Calculations on Hf3NbO8 in No. 115 (ε_biax = -2.25% in the (001) plane) with PBEsol yield a theoretical bandgap of 0.00 eV. With rVV10, we obtain for Mn5Ga2Al in No. 139 (remark: not the ground state) a compression modulus of 153 GPa. With HSE06, we obtain for Nb2W2CN2 in No. 5 (ordered C2 structure) a density of states within about 0.4 eV of the Fermi energy of 0.258 states/eV per atom. Calculations on Mo5Pt4Mn in No. 123 with MACE-MPA-0 (machine-learned potential) yield a softest optical mode frequency at q = 0 (negative if unstable) of 43.56 cm^-1. With r2SCAN+SOC, we obtain for Hf2Nb2WC5 in No. 160 (remark: doubtful: it includes the strain energy of another functional's geometry) a ΔH_f of -0.71 eV/atom. In experiments on unstrained Mn2AlB2 (Cmmm), the ordered moment is 0.71 μB (for Mn, 1.6 K, neutron powder diffraction). Calculations on manganese aluminium boride MAB phase (ε_biax = -1.2% in the (001) plane) with PBEsol yield a density of states within about 0.2 eV of the Fermi energy of 0.550 states/eV per atom, a spin polarization near the Fermi level of 23.97 %, a highest spin magnetic moment among all atomic sites of 0.340 Bohr magnetons, an E_strain of 4.645 meV atom⁻¹ and an average of the two in-plane principal stresses (tension taken as positive) of -7.088 GPa. Calculations on RuZr5N5 in C2/m (+1.5% uniaxial strain along [100]) with r2SCAN yield a longest center-to-vertex distance in the Ru coordination polyhedron of 2.314 Å and a strain averaged over the two transverse directions of -0.555 %. With PBEsol, we obtain for Co5Pd3 in No. 160 a ΔH_f of 0.10 eV/atom.